DFT results

Ga3B2NP4 (R3m), +2.25% shear strain between [0001] and [11-20] / DFT-PBEsol / E_strain: 1.479 meV per atom / shear component of the stress tensor: 1.426 GPa
Fe2Hg2Zn9 (I-43m) / DFT-PBE / magnetic moment per atom: 0.30 μB/atom
Hf2RuNi (P4/mmm), -1% biaxial strain in the (001) plane / DFT-PBEsol / calculated bandgap: 0.00 eV
GaSc2N3 (I4/mmm) / DFT-PBE / single-crystal elastic constant C33: 328.6 GPa / single-crystal elastic constant C44: 150.5 GPa / ν (Hill average): 0.219 / polycrystalline P-wave velocity: 8.587 km/s / vt (polycrystal): 5.150 km/s / Debye temperature from elastic wave velocities: 761.2 K
MgZnSiO4 (Imma), -1.2% uniaxial strain along [010] / MACE-MPA-0 (machine-learned potential) / E_strain: 0.987 meV per atom / σ (uniaxial, tension positive): -2.640 GPa
CSi3 (R3m) / GFN1-xTB (tight binding) (remark: doubtful: it relaxed to a cell whose proportions differ from the given one's by over 8%; without LO-TO splitting) / highest optical phonon frequency at Γ: 636 cm-1
ScGaAl2N4 (Pm) / DFT-PBEsol / unit-cell edge length a: 5.139 angstrom / b-axis lattice constant: 3.220 angstrom / c lattice constant: 5.599 angstrom / mass density: 4.028 g/cm^3 / mean nearest-neighbour distance: 1.918 angstrom / lattice parameter β (conventional cell): 90.18 °
Mn5SbCo2O12 (C2/m) / DFT (r2SCAN) / largest local magnetic moment (spin contribution): 3.860 μ_B
GeSnSTe (P4/mmm) / MACE-MPA-0 (machine-learned potential) / average volume per atom: 26.4 Å^3/atom
Re (P63/mmc), +1% uniaxial strain along [0001] / DFT-PBE / unit-cell edge length a: 2.769 angstrom / c lattice constant: 9.041 angstrom / mass density: 20.61 g/cm^3 / mean nearest-neighbour distance: 2.768 angstrom / minimum first-shell coordination distance d_min of Re: 2.768 angstrom / distance from rhenium to the furthest atom in its first coordination sphere: 2.769 angstrom; vs experiment: unstrained Re (hcp, P63/mmc): density = 21.1 g/cm³
Mn2SnS4 (Cmmm), -2.4% biaxial strain in the (001) plane / WC / magnetic moment per atom: 0.00 μB/atom
GeSi2N4 (P21/m), at 10 GPa / DFT-PBEsol / calculated bandgap: 4.00 eV
ZnAl2Se4 (Aem2) / DFT-PBE / energy relative to the I-4 ordering: 14.47 meV per atom
TaMoS3Se (P3m1) / optB88-vdW / formation energy: -1.04 eV per atom
rhombohedral Sb (R-3m) / DFT-PBE / average volume per atom: 31.7 Å^3/atom; vs experiment: volume = 29.96 Å³/atom (4 K, diffraction)
Li2PtGa (F-43m) / DFT (LDA) / DOS within ~0.2 eV of EF: 0.327 states/eV per atom / mean Fermi velocity ⟨vF⟩: 8.918 10⁵ m/s
Al2AsSb (P-4m2), +2% biaxial strain in the (001) plane / BLYP / calculated minimum direct band gap: 0.734 eV
NaMgBi (P4/nmm) / PBE0 / calculated bandgap: 1.36 eV
R-phase BiFeO3 / DFT (r2SCAN) / unit-cell edge length a: 5.574 angstrom / c lattice constant: 13.84 angstrom / mass density: 8.370 g/cm^3 / mean nearest-neighbour distance: 2.015 angstrom / minimum first-shell coordination distance d_min of Bi: 2.287 angstrom / distance from bismuth to the furthest atom in its first coordination sphere: 2.494 angstrom; vs experiment: a = 5.581, c = 13.876 Å (rhombohedral perovskite, 298 K), density = 8.38 g/cm³ (bulk)
RbMgHBr2 (Pmmm) / DFT-PBEsol / calculated bandgap: 3.91 eV
2H-AlP / r2SCAN+D3(BJ) / calculated bandgap: 2.29 eV; vs experiment: AlP (F-43m): band gap = 2.45 eV (300 K, indirect)
Sn2TiS3Se3 (P3m1) / PBE+D3(BJ) / mass density: 5.060 g/cm^3 / mean nearest-neighbour distance: 2.576 angstrom / unit-cell edge length a: 3.657 angstrom / avg. NN distance at the Sn site (6 neighbors): 2.628 angstrom
rock-salt PbTe (Fm-3m), +0.5% biaxial strain in the (001) plane / PET-OMat-S (machine-learned potential) / E_strain: 0.546 meV per atom / average in-plane stress (tensile positive): 0.485 GPa
delta-HAlO2 (Pnnm) / PET-MAD-S 1.6 (machine-learned potential) / ΔE relative to Pa-3: -135.0 meV per atom
CuNbO3 (R3c) / DFT (r2SCAN) (remark: doubtful) / reciprocal of the direction-averaged inverse hole effective mass: 2.293 m0
SnGe2Si3N8 (Pm) / DFT-PBE / average volume per atom: 12.2 Å^3/atom
TiMo2SnS8 (C2/m), +2.25% uniaxial strain along [100] / DFT-PBEsol / distance from molybdenum to the furthest atom in its first coordination sphere: 2.413 angstrom / mean ε_trans: -0.415 %
Ba2ZrTiSe6 (P-3m1), at 3 GPa / DFT-PBEsol / unit-cell edge length a: 6.884 angstrom / c lattice constant: 5.998 angstrom / mass density: 5.988 g/cm^3 / mean nearest-neighbour distance: 2.734 angstrom / minimum first-shell coordination distance d_min of Zr: 2.630 angstrom / distance from zirconium to the furthest atom in its first coordination sphere: 2.630 angstrom
GaAl2Sb3 (I-4m2), -1% uniaxial strain along [001] / DFT-PBE / average volume per atom: 30.3 Å^3/atom
TiCrC2 (R-3m) / MACE-MPA-0 (machine-learned potential) / average volume per atom: 8.9 Å^3/atom
ZnCd3Te4 (P-43m), -2.4% uniaxial strain along [110] / DFT-PBE / average volume per atom: 34.6 Å^3/atom
Ca8ZnSnO10 (R-3m) / MACE-MPA-0 (machine-learned potential) / average volume per atom: 14.0 Å^3/atom